Simulation summary

Rb4IrO4 (C2/m), neutral v_Ir defect, 36-atom simulation cell | DFT-HSE06 (remark: doubtful) | calculated widest gap in the density of states around EF 0.658 eV
KLaTi2O6 (C2/m), neutral v_O defect (2-fold site), 30-atom simulation cell | DFT-HSE06 | calculated widest gap in the density of states around EF 3.733 eV | calculated occupied-unoccupied gap 1.480 eV
ZnGeSn2O6 (R3), Al_Zn defect, substitution level 1/4 | DFT-HSE06 (remark: doubtful: the cells may differ in a second way, such as a distortion that only some of them made, so their differences needn't come from the stated change) | calculated widest gap in the density of states around EF 1.463 eV
PbCd3Se3Te (Pmm2), neutral Pb_Cd defect (next to 2 Se and 2 Te), 32-atom simulation cell | DD-r2SCANH | calculated widest gap in the density of states around EF 2.073 eV | calculated occupied-unoccupied gap 2.073 eV
ZnBr2 (I-42d), Ga substituting for Zn, 1 in 10 | DFT-HSE06 | calculated widest gap in the density of states around EF 2.406 eV | calculated occupied-unoccupied gap 1.048 eV | total spin magnetic moment of the cell 1 Bohr magnetons | largest local spin magnetic moment μ_spin 0.348 Bohr magnetons
ordered GeS0.5Se0.5 (Cm) | DFT-PBEsol | calculated widest gap in the density of states around EF 0.253 eV | calculated occupied-unoccupied gap 0.253 eV [measured: GeS0.5Se0.5 (alloy, Pnma): band gap 1.28 eV (optical absorption)]
ordered Mg0.5Cd0.5S0.5Te0.5 (Pmm2), Sb_Te defect, substitution level 1/8 | CAM-B3LYP (remark: doubtful) | calculated widest gap in the density of states around EF 3.362 eV
reidite (zirconium silicate), Be_Si defect, substitution level 1/4 | B1WC | calculated widest gap in the density of states around EF 3.773 eV | calculated occupied-unoccupied gap 1.269 eV | total spin magnetic moment of the cell 2 Bohr magnetons | largest local spin magnetic moment μ_spin 0.629 Bohr magnetons [measured: undoped ZrSiO4 (amorphous): band gap 6.0 eV]
ordered MgSiP1.5As0.5 (C2) | DFT-HSE06 | calculated widest gap in the density of states around EF 1.964 eV | calculated occupied-unoccupied gap 1.964 eV
ordered W0.75Mo0.25Se1.5Te0.5 (Cm), I_Te defect, substitution level 1/4 | DFT (LDA) | calculated widest gap in the density of states around EF 0.717 eV | calculated occupied-unoccupied gap 0.000 eV
Sc4C3 (I-43d), Cu substituting for Sc, 1 in 16 | DFT-HSE06 | calculated widest gap in the density of states around EF 0.785 eV | calculated occupied-unoccupied gap 0.000 eV
ordered MoSSe0.75Te0.25 (Cm) | HSE06+D3(BJ) | calculated widest gap in the density of states around EF 0.956 eV | calculated occupied-unoccupied gap 0.956 eV
lithium aluminum molybdate (P-1), W_Mo defect (site 1 of 2), substitution level 1/8 | DFT-HSE06 | calculated widest gap in the density of states around EF 5.362 eV | calculated occupied-unoccupied gap 5.362 eV
barium stannate (P4/mmm), ε_biaxial = -3%, strain plane (001) | PBEsol0 | calculated widest gap in the density of states around EF 3.800 eV | calculated occupied-unoccupied gap 3.800 eV [measured: unstrained BaSnO3 (perovskite, Pm-3m): band gap 3.1 eV]
NaAlSe2 (C2/m) | DD-PBE0 | calculated widest gap in the density of states around EF 4.617 eV | calculated occupied-unoccupied gap 4.617 eV
wurtzite-stannite Cu2HgGeS4 | DFT-HSE06 | calculated widest gap in the density of states around EF 1.192 eV | calculated occupied-unoccupied gap 1.192 eV [measured: band gap 1.6 eV (high-temperature orthorhombic)]
Pb4Sn3S7 (C2) | DFT-HSE06 | calculated widest gap in the density of states around EF 0.313 eV | calculated occupied-unoccupied gap 0.313 eV
Ga5Al2As7 (Imm2) | DFT-r2SCAN | calculated widest gap in the density of states around EF 1.338 eV | calculated occupied-unoccupied gap 1.338 eV
Ge2Bi2STe4 (R3m) | DFT-HSE06 | calculated widest gap in the density of states around EF 0.919 eV | calculated occupied-unoccupied gap 0.919 eV
Rb2Cu2HfTe4 (C222), Bi_Te defect, substitution level 1/16 | DFT-r2SCAN | calculated widest gap in the density of states around EF 0.917 eV | calculated occupied-unoccupied gap 0.396 eV
Cd3S2Se (Fdd2), Cl_Se defect, substitution level 1/4 | DFT-r2SCAN | calculated widest gap in the density of states around EF 1.172 eV | calculated occupied-unoccupied gap 0.000 eV
Sc2In2Al3N7 (R-3m), Si_Al defect (site 1 of 2), 11.1% Si-doped | DFT-PBEsol | calculated widest gap in the density of states around EF 1.271 eV | calculated occupied-unoccupied gap 0.000 eV
Mg2AgAlTe4 (I-42m) | DFT-r2SCAN | calculated widest gap in the density of states around EF 2.308 eV | calculated occupied-unoccupied gap 2.308 eV
ZrSnSe4 (P2_1/m), Bi_Sn defect, substitution level 1/6 | HSE06+D3(BJ) | calculated widest gap in the density of states around EF 0.720 eV | calculated occupied-unoccupied gap 0.000 eV
Ba2P7Br (P21/m), Ge substituting for P (site 5 of 5), 1 in 28 | PBE0 | calculated widest gap in the density of states around EF 1.557 eV | calculated occupied-unoccupied gap 1.557 eV | total spin magnetic moment of the cell 1 Bohr magnetons | largest local spin magnetic moment μ_spin 0.263 Bohr magnetons
BaPdTe (P6_3/mmc) | DFT-HSE06 | calculated widest gap in the density of states around EF 0.656 eV | calculated occupied-unoccupied gap 0.656 eV
rutile tin dioxide, Br_O defect, substitution level 1/16 | DFT-PBEsol | calculated widest gap in the density of states around EF 0.218 eV | calculated occupied-unoccupied gap 0.000 eV [measured: undoped SnO2 (P42/mnm): band gap 3.6 eV (300 K, optical)]
Sc3InAl2N6 (Cm) | DFT-HSE06 | calculated widest gap in the density of states around EF 2.467 eV | calculated occupied-unoccupied gap 2.467 eV
barium uranate (Pbcm), Sr_Ba defect, substitution level 1/4 | DD-r2SCANH | calculated widest gap in the density of states around EF 4.874 eV | calculated occupied-unoccupied gap 4.874 eV
MgZn5SeTe5 (P1), Bi substituting for Zn (site 1 of 5), 1 in 10 | DFT-r2SCAN | calculated widest gap in the density of states around EF 1.078 eV | calculated occupied-unoccupied gap 0.000 eV
Sn2Ge5Se2Te5 (Cm) | CAM-B3LYP+SOC | calculated widest gap in the density of states around EF 2.419 eV | calculated occupied-unoccupied gap 2.419 eV
calcium nitride bromide (R-3m) | DFT-r2SCAN | calculated widest gap in the density of states around EF 2.779 eV | calculated occupied-unoccupied gap 2.779 eV